InAl₃P₂As₂ in R3m | PBEsol+D3(BJ) | atomic volume 22 Å3/atom
LiBeP in R-3m | r2SCAN | atomic volume 13 Å3/atom; vs measured: LiBeP (P4/nmm): volume 13.15 Å³/atom (diffraction)
MnCoIrSn in Pmmm | PBEsol | atomic volume 14 Å3/atom
Al4BAs3Sb2 in R3m, at 2 GPa | r2SCAN | atomic volume 23 Å3/atom
Y₃Sc₂Ga₂N₇ in I4/mmm | HSE06 | atomic volume 12 Å3/atom
Ca₆S₅Te in C2/m | r2SCAN | atomic volume 25 Å3/atom
Ni₃PdIn₄ in Im-3m | LDA | atomic volume 15 Å3/atom
HfZrCdAg in P4mm | r2SCAN+SOC | atomic volume 21 Å3/atom
lead metatantalate in P4/mmm, +1.5% uniaxial strain parallel to [001] | SevenNet-l3i5+D3(BJ) (machine-learned potential) | atomic volume 14 Å3/atom
Cd₃Zn₃S₂Te₄ in P3m1 | CAM-B3LYP | atomic volume 29 Å3/atom
Sc3Ru2Pt in Cmmm | r2SCAN | atomic volume 17 Å3/atom
ZrSi2-type hafnium digermanide, +0.75% (001) biaxial strain | PET-MAD-S 1.6 (machine-learned potential) | atomic volume 18 Å3/atom; vs measured: unstrained HfGe2 (Cmcm): volume 18.03 Å³/atom (diffraction)
AgPbSeF in P4/nmm, -1% (001) biaxial strain | r2SCAN+rVV10+SOC | atomic volume 20 Å3/atom
KNa₂AuSe₂ in Pnnm | PBEsol | atomic volume 26 Å3/atom
Pb₂Cd₂S₃Te in Pm | r2SCAN | atomic volume 30 Å3/atom
Na4AuIBrCl in P2/m, +1.6% uniaxial strain along [001] | LDA | atomic volume 25 Å3/atom
MgCd₂Zn₂S₅ in R3m | PET-MAD-S 1.6 (machine-learned potential) | atomic volume 22 Å3/atom
MgCdSSe in R3m | PBEsol+D3 | atomic volume 25 Å3/atom
Y₆C₃Se₂S in C2/m, +0.5% (001) biaxial strain | PET-MAD-S 1.6 (machine-learned potential) | atomic volume 20 Å3/atom
Cs₂Na₂HgSb₂ in R-3m | PET-OMat-S+D3(BJ) (machine-learned potential) | atomic volume 44 Å3/atom
MgZn₂Te₃ in P3m1 | GAM | atomic volume 33 Å3/atom
SnTiGe₂Te₂ in P4mm, -1.2% uniaxial strain parallel to [001] | PBEsol | atomic volume 22 Å3/atom
Sr2CuO3 in Immm, +2% uniaxial strain along [001] | rev-vdW-DF2 | atomic volume 15 Å3/atom; vs measured: unstrained Sr2CuO3 (Immm): volume 14.54 Å³/atom (diffraction)
AgZn₂I₅ in P1, pressure: 1.5 GPa | PBEsol | atomic volume 32 Å3/atom
LaAuO2 in R-3m, +0.5% biaxial strain in the (0001) plane | r2SCAN | atomic volume 20 Å3/atom
KZrF₅ in Immm | r2SCAN+D3(BJ)-ATM | atomic volume 20 Å3/atom; vs measured: KZrF5 (P-1): volume 13.64 Å³/atom (293 K, diffraction)
PbSiC in P-3m1 | MS1 | atomic volume 22 Å3/atom
Cu₂AlGaS₄ in I-4 | HSE06 | atomic volume 19 Å3/atom
NiAu₃ in P4/mmm | EAM (force field) | atomic volume 16 Å3/atom
C40 chromium disilicide, -3.6% uniaxial strain parallel to [0001] | r2SCAN | atomic volume 11 Å3/atom; vs measured: unstrained CrSi2 (P6422): volume 12.02 Å³/atom (diffraction)
antiperovskite Ca₃SnO in Pm-3m | vdW-DF2 | atomic volume 24 Å3/atom; vs measured: volume 22.59 Å³/atom (diffraction)
LaAg₂Al₂ in I4/mmm, +1.5% (110) biaxial strain | r2SCAN | atomic volume 22 Å3/atom